Within r2SCAN, BaEu$_{2}$ZnO$_{5}$ (No. 71) is found to have a formation energy of -2.72 eV per atom.

Within HSE06, silver aluminum telluride (No. 92) is found to have a theoretical least direct gap of 2.05 eV. As measured, AgAlTe2 (I-42d) has a band gap of 2.3 eV.

filled skutterudite UFe4P12 was studied in r2SCAN, where its bulk modulus equals 171 GPa.

Within r2SCAN, LaRu3Ge2 (P6/mmm) is found to have a formation energy of -0.46 eV per atom.

Within r2SCAN+D4, Nb$_{2}$AsTe$_{2}$ (No. 164) is found to have a formation energy of -0.63 eV per atom.

CsCl-type cesium auride was studied in r2SCAN, where its density equals 7.01 g/cm³ and its cohesive energy equals 2.41 eV/atom. Experimentally, it has a density of 7.065 g/cm³ (CsCl type).

CaZr2CN2 (P-3m1) was studied in r2SCAN, where its net magnetic moment equals 0.00 μB per atom.

KNaAg$_{2}$(CO$_{3}$)$_{2}$ (No. 1) was studied in r2SCAN, where its net magnetic moment equals 0.00 μB per atom.

HfMnPd$_{2}$ (No. 225) was studied in r2SCAN, where its largest atomic moment equals 4.25 μB, its magnetisation equals 0.81 T, its size of the spin polarisation at Fermi level equals 4 % and its lead of parallel spins over the best other order equals 12 meV per magnetic atom.

Within r2SCAN+D4, CuAuCl4 (P2/c) is found to have a formation energy of -0.56 eV per atom.

Within r2SCAN, LuThCo$_{8}$B$_{2}$ (No. 65) is found to have a largest atomic moment of 1.75 μB, a magnetisation of 0.61 T, a size of the spin polarisation at Fermi level of 60 % and a lead of parallel spins over the best other order of 8 meV per magnetic atom.

Sr4CoO5 (Cmcm) was studied in r2SCAN, where its theoretical least direct gap equals 1.25 eV.

Within r2SCAN, CuMnO(SO$_{4}$) (No. 15) is found to have a volume of 11.5 Å³ per atom.

Within HSE06, Sr2YNbO6 (I4mm) is found to have a theoretical least direct gap of 4.49 eV. Measurements on Sr2YNbO6 (P21/c) find a band gap of 3.9 eV (powder, diffuse reflectance).

LaAuSi (No. 109) was studied in PBE, where its net magnetic moment equals 0.00 μB per atom.

Within r2SCAN+U, K$_{2}$Mn$_{3}$V$_{2}$O$_{8}$(OH)$_{2}$ (No. 12) is found to have a net magnetic moment of 0.00 μB per atom.

FeVO3 (R3c) was studied in r2SCAN+rVV10, where its volume equals 9.9 Å³ per atom.

Within r2SCAN, ZnSi$_{4}$C$_{3}$N$_{2}$ (No. 36) is found to have a density of 3.89 g/cm³, an energy above competing phases of 64 meV/atom and a cohesive energy of 5.79 eV/atom.

Within HSE06, Ag$_{5}$F$_{3}$ (No. 155) is found to have a formation energy of -0.77 eV per atom.

Within r2SCAN+U+rVV10, Cs$_{3}$Fe$_{2}$Cl$_{9}$ (No. 164) is found to have a net magnetic moment of 0.00 μB per atom.

scandium carbodiimide (No. 12) was studied in r2SCAN, where its volume equals 13.5 Å³ per atom.

Within r2SCAN+D4, Cu$_{3}$Si$_{2}$Te$_{2}$O$_{13}$ (No. 2) is found to have a density of 3.48 g/cm³.

Li$_{2}$Mg$_{3}$GeSi (No. 160) was studied in HSE06, where its volume equals 18.4 Å³ per atom.

Within r2SCAN, Re$_{5}$Co$_{3}$H (No. 156) is found to have a net magnetic moment of 0.00 μB per atom.